Q: What does HSE06@PBE give for SnGe2Si3N8 in Pm (at 5 GPa)?
A: The calculated smallest direct gap is 4.226 eV.

Q: What does PBE0 give for diamond-cubic germanium in Fd-3m?
A: The calculated band gap is 0.76 eV.

Q: What does PET-MAD-S 1.6+D3(BJ) (machine-learned potential) give for ZnSnN2 in R3m (on the lattice of ZnGeN2) (remark: without LO-TO splitting)?
A: The top optical phonon is 798 cm-1.

Task: estimate the RPBE result for Ge3Si2C3 in P3m1.
Answer: density of states within about 0.2 eV of the Fermi level 0.117 states/eV per atom

Task: estimate the SevenNet-l3i5 (machine-learned potential) result for trigonal zinc silicon nitride in P3m1 (remark: without LO-TO splitting).
Answer: top optical phonon 1016 cm-1

Task: estimate the PBE result for orthorhombic GaAlB2Sb4 in Pmm2.
Answer: density of states within about 0.2 eV of the Fermi level 0.293 states/eV per atom

Q: What does LAK give for Ruddlesden–Popper Sr3Ti2O7?
A: The mean electron mass is 0.69 m_e.

Task: estimate the r²SCAN result for Ba2TiSnO6 in P4/mmm.
Answer: energy of formation -2.98 eV/atom

Task: estimate the r²SCAN result for tetragonal ordered Zr0.5Ti0.5O2 in P-4m2 (at 20 GPa).
Answer: change in volume -8.427 %

Q: What does LDA give for a sheet of ZrTe5 (remark: doubtful)?
A: The work function is 4.66 eV.

Task: estimate the LDA result for rhombohedral ordered Ga0.5Al0.5Sb in R3m.
Answer: shear modulus (Hill average) 33.29 GPa, Young's modulus (Hill average) 83.41 GPa, elastic constant C11 106.2 GPa, elastic constant C12 34.22 GPa and elastic constant C13 28.29 GPa

Q: What does PBEsol give for hexagonal Ir2Si in P63/mmc?
A: The density of states within about 0.2 eV of the Fermi level is 0.502 states/eV per atom.

Q: What does PBEsol give for monoclinic ordered Ga0.75Al0.25As in Pc?
A: The energy relative to the Pmm2 order is 0.018 meV/atom.

Task: estimate the PBEsol result for tetragonal BST 50/50 in P4/mmm (remark: doubtful: the cells may differ in a second way, such as a distortion that only some of them made, so their differences needn't come from the stated change).
Answer: calculated band gap 1.83 eV
As measured, Ba0.5Sr0.5TiO3 (alloy, Pm-3m) has an optical gap of 3.05 eV (film, spin-coated at 5500 rpm on Si, annealed at 850 C, Tauc plot from reflectance).

Q: What does HSE06@PBE give for w-BN in P63mc (+1.2% uniaxial strain along [1-100])?
A: The calculated band gap is 6.60 eV.
As measured, unstrained BN (P63/mmc) has an optical gap of 5.96 eV (luminescence excitation).

Q: What does HSE06 give for LiCaCrF6 in P-31c (spins ferromagnetic)?
A: The largest spin moment on one atom is 2.877 μB.

Q: What does PBE give for a nanosheet of Hf2TiS3Se3 (+1% biaxial strain in its plane)?
A: The lowest optical phonon at the zone centre (negative if imaginary) is 51.43 cm⁻¹.

Task: estimate the PBEsol result for trigonal Mo7Rh3 in P3m1 (on the lattice of Ru7Rh3).
Answer: mean distance to the nearest neighbour 2.597 Å and mean distance from the Mo site to its 12 nearest neighbours 2.679 Å

Task: estimate the r²SCAN result for trigonal ordered TaGe0.5Sn0.5 in P3m1.
Answer: density of states within about 0.2 eV of the Fermi level 0.424 states/eV per atom and mean Fermi velocity 5.310 10⁵ m/s

Task: estimate the optB88-vdW result for rhombohedral ordered Mg0.5Zn0.5O in R-3m (+1.5% uniaxial strain along [0001]).
Answer: calculated band gap 2.48 eV
In experiments on Mg0.5Zn0.5O (alloy), the band gap is 4.5 eV (film, metastable solid solution).

Q: What does HSE06@PBE give for GaAlN2 in P3m1 (-2% biaxial strain in the (0001) plane)?
A: The calculated smallest direct gap is 4.159 eV.

Task: estimate the r²SCAN result for cubic YPb3 in Pm-3m.
Answer: volume 28.7 Å³/atom
As measured, it has a volume of 28.05 Å³/atom (diffraction).

Q: What does PBE give for orthorhombic Nb2S5 in Cmmm?
A: The calculated band gap is 0.00 eV.

Task: estimate the MACE-MPA-0 (machine-learned potential) result for orthorhombic Ta2NbN3 in Ima2.
Answer: volume 11.4 Å³/atom

Task: estimate the PBE0@PBE result for a nanosheet of ordered Sb2Se0.5Te2.5.
Answer: calculated band gap 1.49 eV

Task: estimate the PET-OMat-S (machine-learned potential) result for anti-K2NiF4-type Ca4Sb2O (-1% biaxial strain in the (001) plane).
Answer: volume 25.6 Å³/atom
Experimentally, unstrained Ca4Sb2O (I4/mmm) has a volume of 25.53 Å³/atom (diffraction).

Task: estimate the r²SCAN result for trigonal ordered Sn0.25Ge0.75 in P3m1.
Answer: density of states within about 0.2 eV of the Fermi level 0.050 states/eV per atom

Task: estimate the PBE result for orthorhombic NbVN2 in Pmm2 (+0.8% biaxial strain in the (001) plane).
Answer: lattice constant a 2.798 Å, lattice constant b 2.890 Å, lattice constant c 4.919 Å, density 7.173 g/cm³, mean distance to the nearest neighbour 2.144 Å and shortest distance from N to its first shell of neighbours 2.118 Å

Task: estimate the PBE result for hexagonal copper monobromide in P63mc (on the lattice of CuCl).
Answer: mean distance to the nearest neighbour 2.340 Å and mean distance from the Br site to its 4 nearest neighbours 2.351 Å

Task: estimate the PBE result for Ag2Zn in I4/mmm.
Answer: lattice constant a 2.915 Å, lattice constant c 11.79 Å, density 9.318 g/cm³ and mean distance to the nearest neighbour 2.790 Å

Task: estimate the r²SCAN result for orthorhombic InBAsSb in Pmm2.
Answer: density of states within about 0.2 eV of the Fermi level 0.436 states/eV per atom and mean Fermi velocity 6.695 10⁵ m/s

Q: What does Stillinger-Weber (force field) give for a sheet of MoSeTe (+3% uniaxial strain along a shortest lattice vector, other dimensions held) (remark: without LO-TO splitting)?
A: The top optical phonon is 379 cm-1.